Simulation summary

r2SCAN-L gives tetragonal MoPt3Cu2 intermetallic (P4/mmm) ((001) in-plane biaxial strain of +0.5%) a volume per atom of 14 Å^3/atom.

GGA-PBEsol gives tetragonal Pt2YB2C (I4/mmm) (uniaxial [001] strain of +1%) a volume per atom of 13 Å^3/atom.

PET-MAD-S 1.6+D3(BJ) (machine-learned potential) gives rhombohedral Cd3Mg2Se3Te2 (R3m) ((10-10) in-plane biaxial strain of -3%) a volume per atom of 29 Å^3/atom.

HSE06+D3 predicts that C7H8N4S (P21) has a volume per atom of 10 Å^3/atom. Experiment gives it a volume of 10.49 Å³/atom (296 K, diffraction).

MACE-MPA-0 (machine-learned potential) gives Sc3Pd2GaSn3 (P-6) a volume per atom of 20 Å^3/atom.

optPBE-vdW predicts that Pd2AgSb (P4/mmm) has a volume per atom of 18 Å^3/atom.

PET-MAD-S 1.6+D3(BJ) (machine-learned potential) gives tetragonal CO2 (P42/mnm) (at 8 GPa) a volume per atom of 10 Å^3/atom. In experiments on CO2 (Pa-3) at ambient pressure, the volume is 14.82 Å³/atom (150 K, diffraction).

HSE06 gives LuScO3 (R3c) a volume per atom of 13 Å^3/atom.

HSE06 predicts that orthorhombic CaCd intermetallic (Pnma) has a volume per atom of 31 Å^3/atom.

BEEF-vdW predicts that tetragonal CoPt2Cu intermetallic (P4/mmm) has a volume per atom of 14 Å^3/atom.

rev-vdW-DF2 gives triclinic SnTeS4 (P-1) ((100) in-plane biaxial strain of -0.5%) a volume per atom of 24 Å^3/atom.

r²SCAN gives rhombohedral cadmium zinc sulfide Cd4ZnS5 (R3m) ((0001) in-plane biaxial strain of +2.4%) a volume per atom of 25 Å^3/atom.

MACE-MPA-0 (machine-learned potential) predicts that PbNi2Cl6 (P-31m) has a volume per atom of 24 Å^3/atom.

MACE-MPA-0 (machine-learned potential) gives MnNiGa2 (P4/mmm) (remark: doubtful: it relaxed to a cell whose proportions differ from the given one's by over 8%) a volume per atom of 13 Å^3/atom.

GGA-PBEsol predicts that orthorhombic hafnium titanium oxide Hf2TiO5 (Cmc21) (at 2 GPa) (remark: doubtful: the cell's symmetry or starting geometry may have kept it from a lower structure) has a volume per atom of 13 Å^3/atom.

GGA-PBEsol gives orthorhombic Ni3CoPd2Ir2Si4 (Pmm2) a volume per atom of 12 Å^3/atom.

MACE-MPA-0 (machine-learned potential) gives calcite-type MnCO3 a volume per atom of 11 Å^3/atom. Measurements on MnCO3 (R-3c) find a volume of 10.32 Å³/atom (diffraction).

PET-OMAD-S (machine-learned potential) gives monoclinic magnesium zinc mercury telluride MgZn3Hg2Te6 (C2) ((001) in-plane biaxial strain of -1.6%) a volume per atom of 31 Å^3/atom.

MACE-MPA-0 (machine-learned potential) gives tetragonal barium titanium lead oxide Ba2TiPbO6 (P4/mmm) a volume per atom of 15 Å^3/atom.

r²SCAN predicts that monoclinic HgCu2SiSeS2Te (Cm) (uniaxial [001] strain of +3%) has a volume per atom of 22 Å^3/atom.

r²SCAN predicts that tetragonal Au3Mg4 intermetallic (I4/mmm) ((110) in-plane biaxial strain of +2.4%) has a volume per atom of 19 Å^3/atom.

LDA predicts that orthorhombic uranium iron sulfide UFeS3 (Cmcm) has a volume per atom of 15 Å^3/atom.

HSE06 gives cubic IrIn2 intermetallic (Fm-3m) a volume per atom of 21 Å^3/atom.

GGA-PBEsol predicts that Ca2AlO4 (I4/mmm) has a volume per atom of 11 Å^3/atom.

MACE-MPA-0 (machine-learned potential) gives Ti3Co2Au3 (P-62m) a volume per atom of 15 Å^3/atom.

r²SCAN gives tetragonal zirconium vanadium antimonide Zr2VSb (P4/mmm) a volume per atom of 20 Å^3/atom.

BLYP predicts that tetragonal YAg2Pb2 intermetallic (I4/mmm) (remark: doubtful: it relaxed to a cell whose proportions differ from the given one's by over 8%) has a volume per atom of 28 Å^3/atom.

LDA gives tetragonal hafnium titanium silicide HfTiSi (P4/nmm) a volume per atom of 17 Å^3/atom.

vdW-DF gives tetragonal zirconium tungsten silicide Zr2WSi2 (P4/mbm) a volume per atom of 18 Å^3/atom.

PET-OMat-S (machine-learned potential) gives tetragonal potassium lithium scandium bromide K2LiScBr6 (I4/m) ((001) in-plane biaxial strain of +0.75%) a volume per atom of 31 Å^3/atom.

PBEsol+D3(BJ) predicts that Cd4STe3 (P-43m) has a volume per atom of 31 Å^3/atom.

GGA-PBEsol gives Rb2CuCl3 (I4/mmm) a volume per atom of 29 Å^3/atom.